Calculated properties

Calculations on Cs3Nb2BiO9 in P-3m1 with HSE06 yield a volume of 14.3 Å³/atom.
Calculations on BaCu2SiSe2Te2 in C2, monoclinic with optB86b-vdW+U yield a volume of 26.9 Å³/atom.
With r2SCAN, we obtain for MgIn2GeN4 in I-42m a volume of 13.6 Å³/atom.
With r2SCAN, we obtain for Ga2Al2N3P in Cmm2 a volume of 13.0 Å³/atom.
With PET-OMAD-S (machine-learned potential), we obtain for ordered ScSb0.75As0.25 in Pm-3m, cubic a volume of 23.4 Å³/atom.
With PBEsol, we obtain for Zn4Sn3GeN8 in P1, triclinic a volume of 12.8 Å³/atom.
Calculations on MgCdHgSeTe2 in P1, triclinic with SCAN+rVV10 yield a volume of 31.5 Å³/atom.
With LDA+U, we obtain for 2H-YCuO2 in P63/mmc, hexagonal a volume of 14.7 Å³/atom.
With PBEsol, we obtain for LaRu2B2 in Fddd, orthorhombic a volume of 14.8 Å³/atom.
With OFR2, we obtain for B3PAsSb in Imm2 (at 6 GPa) a volume of 13.8 Å³/atom.
Calculations on hcp aluminum with SevenNet-0 (machine-learned potential) yield a volume of 16.5 Å³/atom. Experimentally, Al (Fm-3m) has a volume of 16.60 Å³/atom (diffraction).
Calculations on ZrV2C2 in R-3m, rhombohedral with r2SCAN yield a volume of 11.8 Å³/atom.
Calculations on copper(I) nitride in Pm-3m, cubic with SCAN yield a volume of 13.5 Å³/atom. Experiment gives it a volume of 13.87 Å³/atom (diffraction).
Calculations on Mo3WIr2Cu2 in C222, orthorhombic with HSE06 yield a volume of 14.1 Å³/atom.
With PBEsol, we obtain for AgCuSc2Se4 in I-4, tetragonal (at a pressure of 4 GPa) a volume of 23.5 Å³/atom.
Calculations on Rb2Ra2S3 in C2/m, monoclinic with r2SCANh yield a volume of 43.5 Å³/atom.
With SCAN, we obtain for NiAs-type BaO in P63/mmc (+1.2% uniaxial strain along [1-100]) a volume of 20.5 Å³/atom.
With r2SCAN, we obtain for Tl2CdF4 in I4/mmm, tetragonal a volume of 18.9 Å³/atom.
With N12, we obtain for Ca3Sn2PbTe6 in C2/m, monoclinic a volume of 32.0 Å³/atom.
Calculations on CdSnGeZnO4 in Pm with optB88-vdW yield a volume of 15.0 Å³/atom.
With PET-OMat-S (machine-learned potential), we obtain for TiTaVC2 in C2 a volume of 12.1 Å³/atom.
Calculations on CdIr2Sn2 in P-3m1, trigonal (biaxial ε∥ = +3%, (0001) plane) with r2SCAN yield a volume of 20.0 Å³/atom.
Calculations on YBrCl2 in P1 with BEEF-vdW yield a volume of 34.4 Å³/atom.
With PBEsol, we obtain for MoCuAl4 in I4/mmm a volume of 17.3 Å³/atom.